A15 trichromium silicide
functional: SevenNet-0 (machine-learned potential)
mean atomic volume: 12 Å^3/atom
experimental value: volume = 11.81 Å³/atom (diffraction)

ordered PdSi$_{0.25}$Ge$_{0.75}$ (space group P2$_{1}$/m, #11)
functional: PBEsol
mean atomic volume: 16 Å^3/atom